LDA gives NiO (space group #166) an average volume per atom of 8 Å3/atom. Experiment gives NiO (Fm-3m) a volume of 9.12 Å³/atom (diffraction).
PET-OMAD-S (machine-learned potential) predicts that RuRh (space group C2) (at 12 GPa) has an average volume per atom of 13 Å3/atom.
rev-vdW-DF2 predicts that MoReS4 (space group P-6m2) has an average volume per atom of 18 Å3/atom.
LDA gives cubic perovskite TiBaO3 (-0.8% (001) biaxial strain) an average volume per atom of 12 Å3/atom. As measured, unstrained TiBaO3 (Pm-3m) has a volume of 13.61 Å³/atom (diffraction).
PBE predicts that Ti2MoCN2 (space group Imm2) has an average volume per atom of 10 Å3/atom.
PET-OMAD-S (machine-learned potential) gives Sn3SeTe2 (space group #164) (at a pressure of 8 GPa) an average volume per atom of 26 Å3/atom.
PBE predicts that Ni5Ga2Al3 (space group P4/mmm) has an average volume per atom of 12 Å3/atom.
PBEsol predicts that Ge2Sb2Se2Te3 (space group #8) (+0.75% (100) biaxial strain) has an average volume per atom of 28 Å3/atom.
PET-OMat-S (machine-learned potential) gives K2MgCrF6 (space group I4/mmm) (at 5 GPa) an average volume per atom of 13 Å3/atom.
r2SCAN predicts that cubic perovskite MoCaO3 (space group #221) has an average volume per atom of 12 Å3/atom. Measurements on MoCaO3 (Pnma) find a volume of 11.84 Å³/atom (diffraction).
PET-OMat-S (machine-learned potential) predicts that γ-Si3N4 (space group #227) has an average volume per atom of 8 Å3/atom. In experiments on Si3N4 (P63/m), the volume is 10.39 Å³/atom (200 K, diffraction).
LDA gives Ba2BiSbS6 (space group Fm-3m) an average volume per atom of 26 Å3/atom.
PBEsol predicts that LiZn (space group R-3m) (at 3 GPa) has an average volume per atom of 13 Å3/atom. Experiment gives LiZn (Fd-3m) at ambient pressure a volume of 15.14 Å³/atom (diffraction).
PBE+U gives EuPd2Al3 (space group P6/mmm) an average volume per atom of 19 Å3/atom. Experiment gives it a volume of 18.41 Å³/atom (diffraction).
PET-OMat-S (machine-learned potential) predicts that clinopyroxene FeCaSi2O6 (-0.75% axial strain in the [001] direction) has an average volume per atom of 12 Å3/atom. As measured, unstrained FeCaSi2O6 (C2/c) has a volume of 11.25 Å³/atom (diffraction).
PET-OMat-S (machine-learned potential) predicts that Mn2HgCdS4 (space group #156) (remark: not the ground state) has an average volume per atom of 24 Å3/atom.